Dy2CuGe4O12 (P-1): calculated and measured properties

Volume
- calculated, r2SCAN+U: 13.18 Å³/atom
- calculated, r2SCAN+rVV10: 12.98 Å³/atom
- calculated, r2SCAN: 13.18 Å³/atom
- measured: 13.24 Å³/atom (diffraction)